Computed values

Hg5S2Se2Te [Imm2] by Stillinger-Weber (force field) (remark: without LO-TO splitting) → highest optical phonon frequency at Γ 338 cm^-1
alpha-lead fluoride [Pnma, #62] by DFT-r2SCAN (remark: without LO-TO splitting) → highest optical phonon frequency at Γ 357 cm^-1 [lab value: PbF2 (Fm-3m): highest zone-centre phonon = 257 cm⁻¹ (300 K, Raman scattering)]
ScGaAlN$_3$ [I4mm, #107], under biaxial strain of -2% in the (001) plane by DFT-PBEsol (remark: without LO-TO splitting) → highest optical phonon frequency at Γ 692 cm^-1
Li$_4$AuCuSb$_2$ [R3m, #160], under biaxial strain of +1% in the (0001) plane by DFT-PBEsol (remark: without LO-TO splitting) → highest optical phonon frequency at Γ 386 cm^-1
Bi$_4$O$_3$Te$_3$, nanosheet by DFT-PBE (remark: without LO-TO splitting) → highest optical phonon frequency at Γ 353 cm^-1
Cs$_4$HfSnI$_{12}$ [R$\bar{3}$m, #166] by MACE-MPA-0 (machine-learned potential) (remark: without LO-TO splitting) → highest optical phonon frequency at Γ 163 cm^-1
Pb2BiTaO6 [P4/mmm] by SevenNet-0 (machine-learned potential) (remark: without LO-TO splitting) → highest optical phonon frequency at Γ 762 cm^-1
ordered InP$_{0.5}$As$_{0.25}$Sb$_{0.25}$ [Amm2, #38] by PET-OMat-S (machine-learned potential) (remark: without LO-TO splitting) → highest optical phonon frequency at Γ 281 cm^-1
HfZrS2Se2 [C2] by PET-OMat-S (machine-learned potential) (remark: without LO-TO splitting) → highest optical phonon frequency at Γ 372 cm^-1
zinc-blende AlP [F-43m] by PET-OMat-S (machine-learned potential) (remark: without LO-TO splitting) → highest optical phonon frequency at Γ 428 cm^-1 [lab value: zone-centre TO phonon = 13.2 THz, or 440.3 cm⁻¹]
SrAl$_4$ [I4/mmm, #139], +1.6% biaxial strain parallel to (100), zero out-of-plane strain by DFT (LDA) (remark: without LO-TO splitting) → highest optical phonon frequency at Γ 364 cm^-1
K$_3$Sb (potassium antimonide) [P6$_3$/mmc, #194], 4.5 GPa by vdW-DF-cx (remark: without LO-TO splitting) → highest optical phonon frequency at Γ 182 cm^-1
ZrSiC$_2$ [P3m1, #156] by PET-MAD-S 1.6 (machine-learned potential) (remark: without LO-TO splitting) → highest optical phonon frequency at Γ 891 cm^-1
NbNiSi [F$\bar{4}$3m, #216], 3 GPa by DFT (LDA) (remark: without LO-TO splitting) → highest optical phonon frequency at Γ 323 cm^-1
zinc-blende GaSb [F-43m], +2% biaxial strain in the (001) plane by DFT-PBE (remark: without LO-TO splitting) → highest optical phonon frequency at Γ 209 cm^-1 [lab value: GaSb (F-43m): highest zone-centre phonon = 226 cm⁻¹ (by Raman scattering, on a bulk sample)]
PtCuGa [F$\bar{4}$3m, #216] by DFT-PBEsol (remark: without LO-TO splitting) → highest optical phonon frequency at Γ 237 cm^-1
ordered Hf$_{0.5}$Ti$_{0.5}$NiSn [Pmn2$_1$, #31], under biaxial strain of +3% in the (100) plane by PET-MAD-S 1.6 (machine-learned potential) (remark: without LO-TO splitting) → highest optical phonon frequency at Γ 238 cm^-1
Na$_2$PdC$_2$ [P$\bar{3}$m1, #164] by DFT-PBEsol (remark: without LO-TO splitting) → highest optical phonon frequency at Γ 1855 cm^-1 [lab value: highest zone-centre phonon = 1862 cm⁻¹ (powder, Raman)]
CsKSn2Cl6 [P4/mmm] by SevenNet-l3i5 (machine-learned potential) (remark: without LO-TO splitting) → highest optical phonon frequency at Γ 215 cm^-1
AlPO4 [I-4], -2.25% biaxial strain in the (001) plane by DFT (LDA) (remark: without LO-TO splitting) → highest optical phonon frequency at Γ 1085 cm^-1
PbO, sheet, -0.5% biaxial strain in its plane by DFT-PBE (remark: without LO-TO splitting) → highest optical phonon frequency at Γ 466 cm^-1
PtCuAl [P3m1] by PET-OMat-S (machine-learned potential) (remark: without LO-TO splitting) → highest optical phonon frequency at Γ 333 cm^-1
Cs$_2$RbGe$_3$I$_9$ [P$\bar{3}$m1, #164] by DFT-PBE (remark: without LO-TO splitting) → highest optical phonon frequency at Γ 135 cm^-1
B$_2$AsSb [P3m1, #156] by DFT-PBE (remark: without LO-TO splitting) → highest optical phonon frequency at Γ 651 cm^-1
ordered W$_{0.5}$Mo$_{0.5}$SSe [P$\bar{6}$m2, #187], under biaxial strain of -1% in the (0001) plane by PBE+D3(BJ) (remark: without LO-TO splitting) → highest optical phonon frequency at Γ 429 cm^-1
rock salt magnesium oxide, under biaxial strain of -0.8% in the (111) plane by DFT-PBE (remark: without LO-TO splitting) → highest optical phonon frequency at Γ 386 cm^-1 [lab value: unstrained MgO (rocksalt, Fm-3m): highest zone-centre phonon = 396.5 cm⁻¹ (single crystal, 295 K, infrared reflectance)]
Ga$_2$NP [P3m1, #156], with the lattice vectors of Al$_2$NP by DFT-PBEsol (remark: without LO-TO splitting) → highest optical phonon frequency at Γ 585 cm^-1
LiIn [Fd-3m] by DFT-PBE (remark: without LO-TO splitting) → highest optical phonon frequency at Γ 261 cm^-1
ScInSi$_2$O$_7$ [C2, #5] by SevenNet-l3i5 (machine-learned potential) (remark: without LO-TO splitting) → highest optical phonon frequency at Γ 1102 cm^-1
hexagonal gallium nitride by PET-MAD-S 1.6 (machine-learned potential) (remark: without LO-TO splitting) → highest optical phonon frequency at Γ 682 cm^-1 [lab value: highest zone-centre phonon = 692 cm⁻¹ (300 K, inelastic x-ray scattering)]
SiSn [R-3m] by PET-OMAD-S (machine-learned potential) (remark: without LO-TO splitting) → highest optical phonon frequency at Γ 433 cm^-1
ordered AlP$_{0.25}$As$_{0.25}$Sb$_{0.5}$ [Cm, #8], under biaxial strain of +1% in the (100) plane by MACE-MPA-0+D3(BJ) (machine-learned potential) (remark: without LO-TO splitting) → highest optical phonon frequency at Γ 408 cm^-1